Simulation summary

Q: What does DFT (PBEsol) give for a neutral missing Zr atom (V_{Zr}) in hexagonal Nb2TaZrN4 (P-6m2) (relative to the pure elements, supercell of 32 atoms)?
A: The defect formation energy is 2.38 eV.

Q: What does r2SCAN meta-GGA give for S substituting for C in Si3C (R-3m) (1 in 8)?
A: The D(E) averaged from about 0.4 eV below to about 0.4 eV above E_F is 0.094 states/eV per atom.

Q: What does DFT (PBEsol) give for N substituting for Se (site 3 of 4) in MgZnSe2 (Cm) (12.5% N)?
A: The cell parameter a is 14.76 angstrom, the b is 3.990 angstrom, the unit cell dimension c is 6.870 angstrom, the average of the 4 shortest interatomic distances from the doping site is 1.991 angstrom and the ΔV/V (per-atom volumes) is -8.225 %.

Q: What does DFT (PBE) give for a neutral missing Al atom (V_{Al}) in tetragonal cobalt monoaluminide (P4/mmm) (biaxial ε_∥ = -0.5% on (001), 32 atoms/cell) (remark: doubtful: the average over energy may be far from the value at the Fermi level itself, and can even change the other way)?
A: The D(E) averaged from about 0.4 eV below to about 0.4 eV above E_F is 0.427 states/eV per atom.

Q: What does r²SCAN+rVV10 give for a (100) slab of t-zirconium(IV) oxide (film thickness 9.1 Å)?
A: The calculated bandgap is 3.34 eV.
When bulk ZrO2 (tetragonal, P42/nmc) is measured, the band gap is 5.8 eV.

Task: estimate the DFT (PBEsol) result for tetragonal ordered CuIn0.5Ga0.5Te2 (I-4).
Answer: cell parameter a 6.077 angstrom and unit cell dimension c 12.18 angstrom

Q: What does DFT (PBE) give for cubic aluminum monophosphide?
A: The compression modulus is 83 GPa.
Experimentally, it has a bulk modulus of 95 GPa.

Q: What does DFT (PBEsol) give for cubic lanthanum hexaboride (Pm-3m)?
A: The volume per atom is 10.1 A^3/atom.
As measured, it has a volume of 10.26 Å³/atom (diffraction).

Task: estimate the rev-vdW-DF2 result for PbGeSe2 (I41/amd) (remark: doubtful: the cell and its end members may not have kept one structure).
Answer: energy of mixing ΔE_mix (reference states: PbSe and GeSe, both in space group I4/mmm) 46.48 meV/atom

Q: What does DFT (PBEsol) give for hexagonal ordered Si0.5Ge0.5O2 (P63mc) (remark: doubtful: the cell and its end members may not have kept one structure)?
A: The energy of mixing ΔE_mix (reference states: SiO2 and GeO2, both in space group P63/mmc) is 4.627 meV/atom.

Q: What does DFT (PBE) give for a neutral Si-on-Au antisite in CoAuSi4 (C2/m) (under -0.8% of biaxial strain in the (10-10) plane (on the ordered crystal's own axes), 24-atom cell)?
A: The average outward displacement of the defect's nearest neighbors is -0.042 angstrom and the maximum host-atom displacement is 0.072 angstrom.

Q: What does PBE+D3(BJ) give for a Ce-for-Si substitution (Ce_{Si}) in willemite-II trisilicon tetranitride (1/24 substitution) (remark: doubtful: it includes the strain energy of another functional's geometry)?
A: The substitution energy E_sub is 1.90 eV.